alpha-Li2IrO3 [C2/m, #12]; DFT (PBEsol); average volume per atom 8.9 Å^3/atom
LaAuIn3 [Fmm2, #42]; PET-OMAD-S (machine-learned potential); average volume per atom 25.0 Å^3/atom
Sr2Nb2O7 [C2/m, #12]; HSE06 hybrid DFT; average volume per atom 17.8 Å^3/atom; vs measured: Sr2Nb2O7 (Cmc21): volume 13.58 Å³/atom (diffraction)
SrPbSTe [R3m, #160]; HSE06 hybrid DFT; average volume per atom 31.5 Å^3/atom
NiSn [P6_3/mmc, #194]; PET-OMat-S (machine-learned potential); average volume per atom 17.4 Å^3/atom; vs measured: volume 18.18 Å³/atom (diffraction)
ZrGe3 [Cmcm, #63]; r2SCAN meta-GGA; average volume per atom 18.3 Å^3/atom
LaPt2PdSi2 [P-3m1, #164]; PET-OMAD-S (machine-learned potential); average volume per atom 17.7 Å^3/atom
half-Heusler YbPdBi; MACE-MPA-0 (machine-learned potential); average volume per atom 25.3 Å^3/atom
Mn3ReO6 [P2_1/c, #14]; PET-OMat-S (machine-learned potential) (remark: not the ground state); average volume per atom 11.5 Å^3/atom
BaPt2As [Fddd, #70]; DFT (PBEsol); average volume per atom 27.2 Å^3/atom
RuSeTe [P2_13, #198]; PET-MAD-S 1.6 (machine-learned potential); average volume per atom 20.1 Å^3/atom
GdCrO4 [I4_1/amd, #141]; DFT (PBEsol); average volume per atom 13.4 Å^3/atom; vs measured: volume 13.66 Å³/atom (diffraction)